Calculations on B2 MgY with MACE-MPA-0 (machine-learned potential) yield a volume of 27.6 Å3/atom. In the lab, it shows a volume of 27.65 Å³/atom (diffraction). With r2SCAN, we obtain for LiScS<sub>2</sub> [P3m1] an E<sub>onset</sub> (α = 10 μm⁻¹) of 2.845 eV, an optical reflectance for 589 nm light of 23.56 %, an index of refraction at 589 nm of 2.886, an extinction coefficient at 589 nm of 0.000, an index of refraction at 193 nm of 1.856 and an extinction coefficient at 193 nm of 1.564. With r2SCAN, we obtain for SnGeSe4 [P2221] (4 + 4 superlattice) a mean bond length at the Sn site for 4-fold coordination of 2.548 Å. With PBEsol, we obtain for LaYAl2O6 [P4/mmm] (1 + 1 superlattice) an extinction coefficient at 193 nm of 1.049, a static refractive index n(0) averaged over directions of 2.184 and a double refraction (n<sub>e</sub> − n<sub>o</sub>) of -0.002. With GFN1-xTB (tight binding), we obtain for In4P2AsSb [I-4] an elastic tensor component C<sub>44</sub> of 17.66 GPa, a polycrystalline Poisson's ratio ν (Hill average) of 0.384, a theoretical Vickers hardness (H<sub>v</sub>, empirical model) of 2.246 GPa, a v<sub>L</sub> (polycrystal) of 3.892 km s⁻¹, an aggregate shear-wave velocity V<sub>S</sub> of 1.688 km s⁻¹ and a θ<sub>D</sub> from elastic constants of 185.8 K. Calculations on Ag<sub>2</sub>CuNi [Cmm2] (2 + 2 superlattice) with EAM (force field) yield a Hill-averaged shear modulus G<sub>H</sub> of 30.80 GPa, a VRH-averaged elastic modulus E of 84.75 GPa, a polycrystalline Poisson's ratio ν (Hill average) of 0.376, a v<sub>L</sub> (polycrystal) of 4.025 km s⁻¹, an aggregate shear-wave velocity V<sub>S</sub> of 1.796 km s⁻¹ and a θ<sub>D</sub> from elastic constants of 246.3 K. Calculations on ordered Mo<sub>0.5</sub>W<sub>0.5</sub>Pt<sub>2</sub>Co [Amm2] (1 + 1 superlattice) with PBEsol yield a density of 17.70 g/cm3, a nearest-neighbor distance averaged over all atoms of 2.630 Å, a lattice constant a of 4.380 Å, a lattice constant b of 5.336 Å, a cell parameter along the c axis of 9.457 Å and a mean bond length at the Mo site for 12-fold coordination of 2.684 Å. With LDA, we obtain for Mo<sub>3</sub>Mg [Pm-3n] (remark: doubtful: it includes the strain energy of another functional's geometry) a ΔH<sub>f</sub> of 0.35 eV per atom. Calculations on LaCoIn<sub>2</sub>Bi [P4/mmm] with vdW-DF yield an elastic tensor component C<sub>33</sub> of 75.24 GPa, an elastic tensor component C<sub>44</sub> of 15.73 GPa, a polycrystalline Poisson's ratio ν (Hill average) of 0.346, a v<sub>L</sub> (polycrystal) of 3.122 km s⁻¹, an aggregate shear-wave velocity V<sub>S</sub> of 1.516 km s⁻¹ and a θ<sub>D</sub> from elastic constants of 166.8 K. With AM05, we obtain for ordered CuIn<sub>0.5</sub>Al<sub>0.5</sub>STe [P1] a CBM effective mass of 0.12 m_0. Calculations on InSnCu<sub>2</sub> [P-3m1] (2 + 2 superlattice) with PBEsol yield a volume of 18.1 Å3/atom. With PBEsol, we obtain for MoPt2Co [Cmcm] a net magnetic moment μ of 0.18 μ_B/atom. Calculations on ordered GeSe<sub>0.5</sub>Te<sub>0.5</sub> [Pm] with r2SCAN+rVV10 yield a lattice constant a of 6.736 Å, a lattice constant b of 3.950 Å, a cell parameter along the c axis of 8.361 Å, a density of 5.429 g/cm3, a nearest-neighbor distance averaged over all atoms of 2.624 Å and a lattice parameter β (conventional cell) of 104.7 °. Calculations on WC-type MoN with PBEsol yield a volume of 9.9 Å3/atom. In the lab, MoN (P63mc) shows a volume of 10.01 Å³/atom (diffraction). With PET-MAD-S 1.6+D3(BJ) (machine-learned potential), we obtain for ordered Zn<sub>0.5</sub>Cd<sub>0.5</sub>S<sub>0.25</sub>Se<sub>0.25</sub>Te<sub>0.5</sub> [P-4] (2 + 2 superlattice) a Hill-averaged shear modulus G<sub>H</sub> of 19.40 GPa, a VRH-averaged elastic modulus E of 51.72 GPa, a polycrystalline Poisson's ratio ν (Hill average) of 0.333, a v<sub>L</sub> (polycrystal) of 3.742 km s⁻¹, an aggregate shear-wave velocity V<sub>S</sub> of 1.874 km s⁻¹ and a θ<sub>D</sub> from elastic constants of 208.3 K. With LDA, we obtain for ordered InSe<sub>0.5</sub>S<sub>0.5</sub> [P4/nmm] (2 + 2 superlattice) a DOS near E<sub>F</sub> (about ±0.4 eV) of 0.449 states/eV per atom. With DD-PBE0, we obtain for ordered Cs<sub>0.5</sub>K<sub>0.5</sub>AuCl<sub>4</sub> [C2] (1 + 1 superlattice) a computed VBM–CBM gap of 4.72 eV. With AM05, we obtain for W3Pb [Pm-3n] a ΔH<sub>f</sub> of 0.79 eV per atom. With PBEsol, we obtain for Nb<sub>6</sub>TlIn [P-4m2] (2 + 2 superlattice) a ΔH<sub>f</sub> of 0.06 eV per atom. With PBEsol+DMFT, we obtain for BaNiPdGa [P2/m] (1 + 1 superlattice) a largest long-lived d-shell local moment in the paramagnetic state of 0.069 μB, a largest instantaneous d-shell magnetic moment of 0.957 μB and a quasiparticle mass enhancement of 1.183. With PBEsol, we obtain for Y<sub>2</sub>Co<sub>3</sub>RuSi<sub>2</sub>Ge<sub>2</sub> [Pmm2] (1 + 1 superlattice) (remark: doubtful) a net magnetic moment μ of 0.03 μ_B/atom. With PET-OMat-S (machine-learned potential), we obtain for ordered TiFe<sub>2</sub>Al<sub>0.5</sub>Ga<sub>0.5</sub> [Pmma] (2 + 2 superlattice) a Hill-averaged shear modulus G<sub>H</sub> of 87.76 GPa, a VRH-averaged elastic modulus E of 220.4 GPa, a polycrystalline Poisson's ratio ν (Hill average) of 0.255, a v<sub>L</sub> (polycrystal) of 6.218 km s⁻¹, an aggregate shear-wave velocity V<sub>S</sub> of 3.564 km s⁻¹ and a θ<sub>D</sub> from elastic constants of 508.0 K. With OFR2, we obtain for K<sub>2</sub>FeRuO<sub>6</sub> [Fm-3m] (1 + 1 superlattice) a DOS near E<sub>F</sub> (about ±0.4 eV) of 0.443 states/eV per atom, a spin polarisation of the electronic states near the Fermi level of -6.86 % and a largest local spin magnetic moment μ<sub>spin</sub> of 3.649 μB. Calculations on HfRu<sub>2</sub>Cu [P4/mmm] with HSE06 yield a DOS near E<sub>F</sub> (about ±0.4 eV) of 0.671 states/eV per atom.